First-principles data

LuCu4Be [R3m] was studied in DFT (r2SCAN), where its magnetic moment equals 0.00 μB/atom.
K3NdSb2O6 [P-3m1] was studied in DFT (r2SCAN), where its ρ equals 4.24 g/cm3 and its energy above the convex hull of competing phases equals -44 meV atom⁻¹.
Within DFT (r2SCAN), VW3 [Immm] is found to have a rigidity modulus of 128 GPa and a Young modulus of 335 GPa.
Cu4ZrTe4 [P-43m] (temperature: 300) was studied in Boltzmann equation in PET-MAD, on a structure that the potential relaxed and DFT didn't, where its relative coherence contribution to the lattice thermal conductivity at 300 K (BTE, machine-learned potential) equals 3.00 %, its MLIP-BTE ratio of four-phonon to total scattering for heat-conducting modes at T = 300 K equals 16.0 %, its phonon MFP at 50% of cumulative κL at 300 K from the Boltzmann transport equation with an MLIP equals 92.6 nm, its κL along a at 300 K (MLIP, BTE) equals 3.72 W/m-K, its lattice thermal conductivity along the b axis at 300 K from the Boltzmann transport equation with a machine-learning potential equals 3.72 W/m-K and its κph ∥ c (300 K, BTE, ML potential) equals 3.72 W/m-K.
Within DFT (r2SCAN), Y3GaN [Pm-3m] is found to have a bulk modulus K of 95 GPa.
Within DFT (r2SCAN), Sr2ZnAl [Amm2] is found to have an atomic volume of 32.4 Å^3/atom.
Within DFT (r2SCAN), Nb3Rh [Pm-3n] is found to have an atomic volume of 17.1 Å^3/atom. As measured, it has a volume of 16.73 Å³/atom (diffraction).
Within DFT (r2SCAN), Al2Ge2O7 [P21/c] is found to have a rigidity modulus of 69 GPa and a Young modulus of 176 GPa.
Within r²SCAN+D4, ScSe5 [Cmcm] is found to have a bulk modulus K of 27 GPa.
stannic selenate [C2/c] was studied in DD-RSH-CAM with spin-orbit coupling, where its computed band-gap energy equals 6.65 eV.
Within DFT (r2SCAN), AgInSeS(102) [I212121] is found to have a surface energy per unit area of 0.42 J m⁻².
P8Te3(0001) [R-3m] was studied in r²SCAN+D4, where its surface energy per unit area equals 0.18 J m⁻².
ordered GaTe0.25Se0.75 [P63mc] was studied in Boltzmann equation in r²SCAN+rVV10, where its relative coherence contribution to the lattice thermal conductivity at 300 K (BTE, r2SCAN) equals 0.28 %, its κL anisotropy (max/min) at 300 K from the r²SCAN phonon BTE equals 22.09, its smallest principal value of the lattice thermal conductivity tensor at 300 K from the Boltzmann transport equation with r²SCAN equals 0.82 W/m-K, its r2SCAN BTE mode-averaged phonon linewidth normalized by frequency at 300 K equals 0.77 % and its direction-averaged lattice contribution to the thermal conductivity at 300 K from Boltzmann transport theory at the r2SCAN level equals 12.36 W/m-K.
Within hybrid DFT (HSE06), Sc2In4O9 [P-3c1] is found to have a formation energy from the elements of -2.29 eV/atom.
Within DFT (r2SCAN), YAsP4 [P21/m] is found to have a ρ of 3.77 g/cm3, an energy above the convex hull of competing phases of 15 meV atom⁻¹ and an E_coh of 4.05 eV/atom.
ordered Cd0.5Zn0.5Te0.75Se0.25 [C2] was studied in r²SCAN's bands fitted to HSE06's (with spin-orbit coupling), where its Eg used (HSE06+SOC) equals 1.54 eV.
Within DD-RSH-CAM with spin-orbit coupling, CdGaPS [Pca21] is found to have a computed energy by which the lowest direct gap exceeds the band gap with the DD-RSH-CAM functional of 0.00 eV.
cadmium diarsenide [I4122] (temperature: 300) was studied in hybrid DFT (HSE06), where its lattice thermal conductivity along the most conductive direction at 300 K from the Boltzmann transport equation with HSE06 equals 4.96 W/m-K, its Tr(κL)/3 of the isotope-pure crystal at 300 K from the phonon Boltzmann equation with HSE06 equals 3.49 W/m-K, its 4ph share of the total scattering rate of heat-carrying phonons at 300 K (HSE06 phonon BTE) equals 10.0 %, its phonon MFP at 50% of cumulative κL at 300 K from the HSE06 Boltzmann transport equation equals 60.1 nm, its κ_lat (a axis, 300 K, HSE06 BTE) equals 2.71 W/m-K and its b-axis lattice thermal conductivity at 300 K (HSE06, phonon BTE) equals 2.71 W/m-K.
Within r²SCAN+U, ScV2O6 [Cm] is found to have a computed EP at the smallest direct gap of 0.03 eV, a computed absorption onset relative to the band gap of 0.05 eV, a Δn at 589 nm of 0.278 and a n(589 nm) of 2.30.
Within DFT (r2SCAN), Sr2Zn5Al5 [Pmmm] is found to have a ρ of 4.57 g/cm3, an energy above the convex hull of competing phases of 49 meV atom⁻¹, an E_coh of 2.65 eV/atom and a total density of states (TDOS) at EF of 0.35 per eV per atom.
Within DFT (r2SCAN), D019 Mg0.25Cd0.75 is found to have an atomic volume of 21.0 Å^3/atom. Experiment gives it a volume of 21.22 Å³/atom (diffraction).
YbMg2Bi2 [P-3m1] (temperature: 300) was studied in DFT (PBEsol) (remark: without scattering by electrons), where its lattice thermal conductivity along the most conductive direction at 300 K from the Boltzmann transport equation with PBEsol equals 3.79 W/m-K, its average κL at 300 K without isotope scattering (PBEsol, phonon BTE) equals 3.24 W/m-K, its lattice thermal conductivity along the a axis at 300 K from the Boltzmann transport equation with the PBEsol functional equals 2.93 W/m-K, its κL along b at 300 K (BTE, PBEsol) equals 2.93 W/m-K and its c-axis lattice thermal conductivity at 300 K (BTE, PBEsol) equals 3.79 W/m-K. As measured, it has a thermal conductivity of 2.8 W/(m K) (polycrystal, 95% dense, 295 K, less the electrons' part, laser flash) and a thermal conductivity of 2.62 W/(m K) (polycrystal, 295 K, less the electrons' part, measured total less Wiedemann-Franz electronic part).
SrSnGeO5 [P-1] was studied in r²SCAN+rVV10, where its atomic volume equals 13.3 Å^3/atom.
SrCa2O3 [P-3m1] was studied in DFT (r2SCAN), where its formation energy from the elements equals -3.11 eV/atom.